Br2Cl2Cs2F2Sn (Fmmm) by DFT (r2SCAN) → volume 31.2 Å³/atom
cubic KO3Ta by PET-OMat-S (machine-learned potential) → bulk modulus 184 GPa; vs measured: bulk modulus = 235 GPa (cubic perovskite, adiabatic)
GePZr3 (Cmcm) by PET-OMAD-S (machine-learned potential) (remark: without LO-TO splitting) → top optical phonon 473 cm-1
Ni5Sn (R32), alternating spin-up and spin-down (10-10) planes by DFT (PBEsol) → density 9.702 g/cm³, mean distance to the nearest neighbour 2.507 Å
Hg3La2Pt3 (Amm2) by DFT (PBEsol) → volume 22.1 Å³/atom
LaPt5 (P6/mmm) by DFT (r2SCAN) → density of states within about 0.2 eV of the Fermi level 0.693 states/eV per atom
Y2Pt3PdSn2 (P3m1) by rev-vdW-DF2 → density of states within about 0.2 eV of the Fermi level 0.449 states/eV per atom
B20 MnSi by DFT-LDA → density of states within about 0.2 eV of the Fermi level 0.951 states/eV per atom, spin polarisation near the Fermi level -6.58 %, largest spin moment on one atom 0.611 μB; vs measured: ordered moment = 0.4 μB (cubic B20, for Mn, helimagnetic ordered state)
F4HK5 (R-3m) by DFT (PBEsol) → hole mass (harmonic mean over directions) 4.029 m_e
coesite (SiO2) (C2/c), +1.6% biaxial strain in the (010) plane, other dimensions held by hybrid DFT (HSE06) → theoretical smallest direct gap 7.577 eV, energy relative to the unstrained cell 5.057 meV/atom, mean in-plane stress, positive in tension 4.683 GPa; vs measured: unstrained SiO2 (P42/mnm): optical gap = 8.75 eV (single crystal, 290 K, optical absorption threshold)
FeBiO (R-3m) by DFT (PBEsol) (remark: doubtful: it relaxed to a cell whose proportions differ from the given one's by over 8%) → density of states within about 0.2 eV of the Fermi level 0.670 states/eV per atom, spin polarisation near the Fermi level -39.42 %, largest spin moment on one atom 3.378 μB
ordered Pb3Si0.5Ge0.5O (P4/mmm) by DFT (PBEsol) → energy of formation -0.13 eV/atom
Bi6S2Te7 (C2/m) by MACE-MPA-0+D3(BJ) (machine-learned potential) → lowest optical phonon at the zone centre (negative if imaginary) 34.49 cm⁻¹
LaAu2AlO4 (C2/m) by optPBE-vdW → theoretical smallest direct gap 1.632 eV
Au6GaZn (P-6m2) by PET-OMAD-S (machine-learned potential) → energy of formation -0.12 eV/atom
MoN4Na2Si (I-4), +1.5% (001) biaxial strain by AM05 (remark: doubtful) → hole mass (harmonic mean over directions) 1.639 m_e
Ti3AlN (Pm-3m), +3.6% uniaxial strain along [001] by hybrid DFT (HSE06) → theoretical band gap 0.00 eV
SeZr3 (Cmcm), under uniaxial strain of +1.5% in the [010] direction by DFT (r2SCAN) → longest distance from Se to its first shell of neighbours 2.995 Å, mean transverse strain -0.399 %
1T-HfTe2 (P-3m1), -3.6% biaxial strain parallel to (0001), zero out-of-plane strain by rev-vdW-DF2 → density of states within about 0.2 eV of the Fermi level 0.323 states/eV per atom, mean Fermi velocity 5.800 10⁵ m/s, energy relative to the unstrained cell 24.02 meV/atom, mean in-plane stress, positive in tension -3.721 GPa
Cs2Cd2SbBi (P4mm) by DFT (r2SCAN) → density of states within about 0.2 eV of the Fermi level 0.084 states/eV per atom
As2BaCaSn (Cmc2_1) by PET-MAD-S 1.6 (machine-learned potential) (remark: without LO-TO splitting) → top optical phonon 229 cm-1
Ge3SeTe2 (I4/mmm) by SevenNet-0 (machine-learned potential) → lowest optical phonon at the zone centre (negative if imaginary) -114.4 cm⁻¹
AlCoNiPd3 (P-6m2) by DFT (r2SCAN) → energy of formation -0.25 eV/atom
OSiTi3 (Pm-3m) by PBEsol+DMFT → largest lasting moment of a d shell in the paramagnet 0.359 μB, largest instantaneous moment of a d shell 1.637 μB, mass enhancement of the quasiparticles 1.381
Lu2Mo2C3 (C2/m) by DFT-LDA → theoretical band gap 0.00 eV
Mg4Sn2STe5 (P3m1) by MACE-MPA-0 (machine-learned potential) → energy of formation -0.68 eV/atom
Sc2VPO8 (I-4m2), at 3 GPa by hybrid DFT (HSE06) → mean electron mass 1.49 m_e
Ge2Ni3Ti (P6_3/mmc) by DFT (r2SCAN) → volume 12.6 Å³/atom
FeV2S6 (C2/m) by r2SCAN+D3(BJ) (remark: doubtful) → density of states within about 0.2 eV of the Fermi level 0.309 states/eV per atom
Fe3Co4Sn (P4/mmm) by LAK → volume 13.1 Å³/atom
CaO6V2 (C2/m), under uniaxial strain of -1% in the [010] direction by MS0 (remark: doubtful) → hole mass (harmonic mean over directions) 3.748 m_e
Nb2PdS6, 2D sheet by DFT (PBEsol) → theoretical band gap 0.00 eV